C6H11Cl13N2Zn6 (C2): calculated and measured properties

Volume: calculated: r2SCAN+rVV10 16.66 Å³/atom | experiment: 17.30 Å³/atom (120 K, diffraction)